First-principles data

When ilmenite-type MnGeO3 (R-3) (+0.8% biaxial strain in the (0001) plane) is calculated with DFT (PBEsol), the maximum local spin moment is 4.386 Bohr magnetons, the strain energy E_s is 1.353 meV atom⁻¹ and the average in-plane stress (tensile positive) is 2.868 GPa. As measured, unstrained MnGeO3 (R-3) has an ordered moment of 4.6 μB (for Mn, 4.2 K, time-of-flight neutron powder diffraction).
We ran PBE+U on Mn3TeO6 (trimanganese tellurate) (R-3, No. 148) (remark: not the ground state) and found that its maximum local spin moment is 4.525 Bohr magnetons.
When Pb2FeTaO6 (Fm-3m) is calculated with PBE+U, the maximum local spin moment is 4.320 Bohr magnetons. In experiments on Pb2FeTaO6 (alloy, R3m), the ordered moment is 3.08 μB (for Fe, 10 K, neutron powder diffraction).
When rhombohedral MnBi2Se4 is calculated with TPSS, the maximum local spin moment is 4.336 Bohr magnetons. Measurements on MnBi2Se4 (C2/m) find an ordered moment of 3.45 μB (single crystal, for Mn, 4.2 K, single-crystal neutron diffraction).
We ran PBE+U on Li4V3Co3O12 (F222, No. 22) and found that its maximum local spin moment is 2.600 Bohr magnetons.
We ran r2SCAN meta-GGA on Na2Cr2SnO6 (C2/m) and found that its maximum local spin moment is 2.920 Bohr magnetons.
When HgMn5O8 (F-43m, No. 216) is calculated with PBE+U, the maximum local spin moment is 4.580 Bohr magnetons.
We ran DFT-LDA on VSnS4 (P-3m1, No. 164) (-1% uniaxial strain along [1-100]) and found that its maximum local spin moment is 1.226 Bohr magnetons, its strain energy E_s is 0.631 meV atom⁻¹ and its σ (uniaxial, tension positive) is -1.294 GPa.
We ran DFT (PBE) on a freestanding sheet of CoNiBr4 and found that its maximum local spin moment is 2.413 Bohr magnetons.
When Pb2MnHgO4 (P4/mmm) (at 7.5 GPa) is calculated with mBJ, the maximum local spin moment is 2.492 Bohr magnetons.
We ran r2SCAN meta-GGA on RbCrSe2O6 (P63mc, No. 186) and found that its maximum local spin moment is 2.870 Bohr magnetons.
When Gd5Ge2Si (Cmcm, No. 63) is calculated with PBE+U, the maximum local spin moment is 7.060 Bohr magnetons.
When RbFeSi3O8 (C2) is calculated with r2SCAN meta-GGA, the maximum local spin moment is 4.080 Bohr magnetons.
When RbNiZn3F9 (P-6c2) is calculated with r2SCAN meta-GGA, the maximum local spin moment is 1.770 Bohr magnetons.
We ran r2SCAN meta-GGA on SrCo3O4 (P1) and found that its maximum local spin moment is 2.550 Bohr magnetons.
When SrNiGe (Pnma, No. 62) is calculated with DFT (PBE), the maximum local spin moment is 0.000 Bohr magnetons.
We ran r2SCAN meta-GGA on In3MnNi2O9 (Cmcm, No. 63) and found that its maximum local spin moment is 2.330 Bohr magnetons.
When MgCr2O4 (magnesium chromite) (I41/amd, No. 141) is calculated with LDA+U, the maximum local spin moment is 2.868 Bohr magnetons. In the lab, it shows an ordered moment of 1.94 μB (for Cr, neutron diffraction).
We ran SCAN on FeCoF4 (Cmmm, No. 65) (-2.4% uniaxial strain along [010]) and found that its maximum local spin moment is 3.694 Bohr magnetons.
When Mn4Co4CN (P4/mmm, No. 123) (at 1.5 GPa) is calculated with HSE03, the maximum local spin moment is 3.071 Bohr magnetons.
We ran DFT (PBE) on Y4Co3Ga16 (P4/mmm, No. 123) and found that its maximum local spin moment is 0.000 Bohr magnetons.
We ran r2SCAN meta-GGA on CdCoCr4O8 (F-43m, No. 216) and found that its maximum local spin moment is 2.910 Bohr magnetons.
When a freestanding sheet of VSSe is calculated with HSE06 hybrid DFT, the maximum local spin moment is 1.233 Bohr magnetons.
We ran r2SCAN meta-GGA on TiHf2NbO8 (Cmm2, No. 35) and found that its maximum local spin moment is 0.373 Bohr magnetons.
When K3Mn2NiF9 (P63/mmc, No. 194) is calculated with r2SCAN meta-GGA, the maximum local spin moment is 4.570 Bohr magnetons.
We ran DFT (PBEsol) on EuNb2O6 (P4/mmm, No. 123) (+2% uniaxial strain along [001], other dimensions held) and found that its maximum local spin moment is 6.423 Bohr magnetons, its strain energy E_s is 6.046 meV atom⁻¹ and its σ (uniaxial, tension positive) is 7.348 GPa.
We ran PBE+U on BaCa2Mn2O7 (Cmcm) and found that its maximum local spin moment is 3.020 Bohr magnetons.
We ran r2SCAN meta-GGA on Cs3MgNi2F9 (P63/mmc, No. 194) and found that its maximum local spin moment is 1.760 Bohr magnetons.
When Ag4VMn3O8 (P2/m, No. 10) is calculated with PBE+U, the maximum local spin moment is 3.960 Bohr magnetons.
We ran DFT (PBEsol) on rhombohedral nickel(III) fluoride (R-3c, No. 167) and found that its maximum local spin moment is 0.810 Bohr magnetons.
When LaCeBr6 (P-6, No. 174) (-1.5% uniaxial strain along [0001]) is calculated with PBE+D3, the maximum local spin moment is 0.956 Bohr magnetons.
When Pr2NiTiO6 (Fm-3m) is calculated with DFT (PBEsol), the maximum local spin moment is 2.030 Bohr magnetons.